Crystal	Symmetry	Theory	V/N [A^3/atom]	observed
CuSeO4	Cmcm, #63	DFT (PBEsol)	11.9	-
ThBiSe	P4/nmm, #129	DFT (r2SCAN)	28.4	-
rock-salt PbTe	-	MACE-MPA-0 (machine-learned potential)	35.4	volume 33.73 Å³/atom (diffraction)
Hf2TiGeO8	P2, #3	DFT (PBE)	12.7	-
AuAgSn2	P-3m1, #164	PET-MAD-S 1.6 (machine-learned potential)	23.2	-
HfCoNiSi2	I-4m2, #119	PET-OMat-S (machine-learned potential)	13.4	-
ordered Sn0.5Si0.5C	P-4m2, #115	MACE-MPA-0+D3(BJ) (machine-learned potential)	13.0	-
GePb3C3Sn	Pmm2, #25	DFT (PBEsol)	20.4	-
ordered Ga0.5Al0.5P	P-4m2, #115	WC	20.5	-
rock-salt AgCl	Fm-3m	DFT (PBE)	22.0	volume 21.33 Å³/atom (diffraction)
ordered Cs0.5K0.5BiO3	Fm-3m, #225	MACE-MPA-0 (machine-learned potential)	16.8	-
K2SBr3I3	R3m, #160	SevenNet-l3i5+D3(BJ) (machine-learned potential)	33.7	-
CaNi2Si2	I4/mmm, #139	DFT (PBEsol)	14.9	-
Pt3Hg	Pm-3m, #221	DFT (r2SCAN)	16.5	-
SrHfTa2O8	Cm	SevenNet-0+D3(BJ) (machine-learned potential)	13.9	-
ordered Si0.5Sn0.25Ge0.25	P31m, #157	GFN1-xTB (tight binding)	24.8	-
chalcopyrite CuInS2	-	DFT (PBEsol)	20.8	volume 21.20 Å³/atom (diffraction)
ZrS3	P21/m	DFT (LDA)	19.5	-
MnBiRu2O6	R3	DFT (PBEsol)	11.3	-
B4Al4P6SbAs	Imm2	DFT (PBEsol)	16.8	-
ordered Al0.25In0.75As0.25Sb0.75	Amm2, #38	DFT (PBEsol)	31.5	-
ordered Ga0.6Al0.4As0.2Sb0.8	Imm2, #44	DFT (r2SCAN)	27.8	-
CuGaSSe	P3m1, #156	PET-MAD-S 1.6 (machine-learned potential)	20.6	-
alpha-TeO2	-	PBE+D3	15.1	volume 14.66 Å³/atom (diffraction)
RbKPtCl6	F-43m	DFT (PBE)	28.8	-
ordered In0.25Al0.75As	Amm2, #38	GFN1-xTB (tight binding)	22.1	-
LuYOsAg	F-43m	PET-MAD-S 1.6 (machine-learned potential)	20.7	-
Pb3CSe	P3m1, #156	rev-vdW-DF2	25.4	-
Ta3Nb2Si3C2	Imm2, #44	PET-MAD-S 1.6 (machine-learned potential)	14.5	-
SnGeSTe	R3m	CHGNet 0.3.0 (machine-learned potential)	26.5	-
ordered Ba0.75Sr0.25ZrO3	Im-3m, #229	SevenNet-0+D3(BJ) (machine-learned potential)	15.0	-
beta-HgS	F-43m	PET-OMat-S+D3(BJ) (machine-learned potential)	25.9	volume 25.05 Å³/atom (diffraction)